DFT results

Within r2SCAN meta-GGA, the (01-13) surface of TbAl2Ge2 (P-3m1) is found to have a work function φ of 4.1 eV.
Within r2SCAN+rVV10, TlLaSe$_{2}$ (R$\bar{3}$m) is found to have a density of 6.55 g/cm³, an E$_{hull}$ (compound itself excluded from the hull) of -7 meV per atom and a cohesive energy (E$_{coh}$) of 4.63 eV/atom.
Within G0W0 from r2SCAN, SnSb4As3 (R3m) (start: r²SCAN) is found to have a G0W0 electron lifetime at 2 eV of 15.1 fs, a G₀W₀ IMFP for 2 eV electrons of 11.7 nm, a G0W0 hole lifetime at 2 eV of 10.2 fs, an inelastic scattering length of holes at 2 eV in the G0W0 approximation of 5.9 nm and a G₀W₀ IMFP for 5 eV electrons of 1.8 nm.
LiBi$_{2}$VO$_{6}$ (R3) was studied in DD-r2SCANH with spin-orbit coupling, where its calculated energy band gap equals 3.0 eV.
Within r2SCAN+rVV10, CuMgCdInTe$_{4}$ (I$\bar{4}$) is found to have a bulk modulus K of 46 GPa.
Ba$_{2}$Mg$_{3}$PbSb$_{3}$ (P$\bar{3}$m1) was studied in r2SCAN meta-GGA, where its mean atomic volume equals 33 Å³/atom.
RbBaP (P6$_{3}$/mmc) was studied in r2SCAN+rVV10, where its bulk modulus K equals 32 GPa.
neodymium tantalate (Cmc2$_{1}$) was studied in r2SCANh, where its high-frequency dielectric constant ε$_{∞}$ equals 4.40, its frequency of the lowest Γ-point optical mode equals 63 cm^-1 and its maximum zone-center phonon frequency with LO-TO splitting equals 868 cm^-1. When NdTaO4 (M-type fergusonite, I2/a, C2/c) is measured, the electronic permittivity is 4.57 (ceramic, 300 K, infrared reflectivity fit).
Zn$_{2}$Ga$_{2}$O$_{5}$ (Cmcm) was studied in HSE06 hybrid DFT, where its calculated energy band gap equals 2.9 eV.
KNaCu6S4 (R-3m) was studied in r2SCAN meta-GGA, where its ΔH$_{f}$ equals -0.5 eV/atom.
MgZrN$_{2}$ (P$\bar{6}$m2) (temperature: 300) was studied in Boltzmann equation in PET-MAD, on a structure that the potential relaxed and DFT didn't, where its MLIP-BTE fraction of phonon thermal conductivity arising from intermode tunneling at 300 K equals 0.35 %, its four-phonon scattering rate normalized to the total rate for heat-carrying phonons at 300 K (BTE with MLP force constants) equals 5.7 %, its phonon mean-free-path at a normalised accumulated thermal conductivity of 0.5 at 300 K (Peierls–Boltzmann equation, ML interatomic potential) equals 178.8 nm, its 300 K lattice thermal conductivity (LTC) along a from the Peierls–Boltzmann equation using a machine-learned potential equals 34.00 W/m·K, its b-axis lattice thermal conductivity at 300 K (machine-learned interatomic potential, phonon BTE) equals 34.00 W/m·K and its lattice thermal conductivity along [001] at 300 K obtained by solving the BTE with MLIP force constants equals 62.14 W/m·K.
Within DD-r2SCANH, calcium pyrovanadate (Ima2) is found to have a calculated energy band gap of 3.6 eV. Measurements on Ca2V2O7 (P-1) find a band gap of 2.67 eV (powder, UV-visible absorption edge).
Within r2SCAN+rVV10, the (20$\bar{1}$) surface plane of RbVCl$_{6}$ (C2/c) is found to have a specific surface energy of 0.2 J/m^2.
CeTa$_{3}$S$_{6}$ (P6$_{3}$22) (temperature: 300, mass of: S, mass: 79.0) was studied in Boltzmann equation in r2SCAN, with S's mass set to 79 (remark: without scattering by spins), where its b-axis lattice thermal conductivity at 300 K (BTE, r2SCAN) with the atomic mass of one element changed equals 8.71 W/m·K and its r²SCAN Boltzmann transport lattice thermal conductivity κ$_{lat}$ along c at 300 K with an artificial mass for one element equals 3.13 W/m·K.
Ba2ZnWO6 (Fm-3m) (temperature: 300) was studied in Boltzmann equation in PET-MAD, on a structure that the potential relaxed and DFT didn't, where its MLIP-BTE fraction of phonon thermal conductivity arising from intermode tunneling at 300 K equals 6.51 %, its four-phonon scattering rate normalized to the total rate for heat-carrying phonons at 300 K (BTE with MLP force constants) equals 12.0 %, its phonon mean-free-path at a normalised accumulated thermal conductivity of 0.5 at 300 K (Peierls–Boltzmann equation, ML interatomic potential) equals 10.3 nm, its 300 K lattice thermal conductivity (LTC) along a from the Peierls–Boltzmann equation using a machine-learned potential equals 4.83 W/m·K, its b-axis lattice thermal conductivity at 300 K (machine-learned interatomic potential, phonon BTE) equals 4.83 W/m·K and its lattice thermal conductivity along [001] at 300 K obtained by solving the BTE with MLIP force constants equals 4.83 W/m·K.
Within strained cells' stresses (r2SCAN+rVV10), W7MoTe16 (P-6m2) (temperature: 900, bands: hse06, carriers: electrons, doping: 19) is found to have an AMSET input longitudinal modulus of 83 GPa.